When wurtzite InP (No. 186) (at 0.5 GPa) is calculated with Vashishta (force field), the cell volume per atom is 26 Å³/atom. Measurements on InP (F-43m) at ambient pressure find a volume of 25.41 Å³/atom (diffraction).

We ran r2SCAN on 2H delafossite CuInO2 and found that its computed band gap is 0.7 eV.

We ran PET-OMat-S (machine-learned potential) on ThSb2 (P4/nmm) (+1.5% biaxial strain in the (110) plane) (remark: without LO-TO splitting) and found that its highest phonon wavenumber at q = 0 (without LO–TO splitting) is 137 1/cm.

When Cr2O3 (No. 167) is calculated with PBEsol, the maximum atom-resolved spin moment is 2.522 μB. In the lab, it shows an ordered moment of 2.8 μB (corundum, for Cr, neutron diffraction).

When AgI (Fm-3m) (+0.8% biaxial strain in the (001) plane) is calculated with PBE+D3, the strain energy E_s is 0.861 meV/atom and the avg. in-plane stress (+ = tension) is 0.573 GPa.

When MgGeV2O8 (Amm2) (on the lattice of MgSiV2O8) is calculated with HSE03, the computed band gap is 1.9 eV.

We ran CHGNet 0.3.0 (machine-learned potential) on wurtzite CuH (under biaxial strain of -2% in the (10-10) plane) and found that its strain energy E_s is 1.251 meV/atom and its avg. in-plane stress (+ = tension) is -1.195 GPa.

We ran r2SCAN on ordered Sc0.5In0.5N (No. 123) (+1% uniaxial strain parallel to [110]) and found that its average electron effective mass is 0.13 m_0.

We ran AM05 on M'-YTaO4 (P2/c) (remark: doubtful: it includes the strain energy of another functional's geometry) and found that its energy relative to the P-4m2 phase is -212.2 meV/atom.

When HfAl (P-6m2) is calculated with LAK, the cell volume per atom is 20 Å³/atom.

We ran PBEsol on AuIn4 (Ccce) and found that its ΔE_f is -0.1 eV/atom.

When Sc2O2S (No. 194) (+1.5% uniaxial strain parallel to [1-100]) is calculated with PBEsol, the cell volume per atom is 13 Å³/atom. Experiment gives unstrained Sc2O2S (P63/mmc) a volume of 13.43 Å³/atom (diffraction).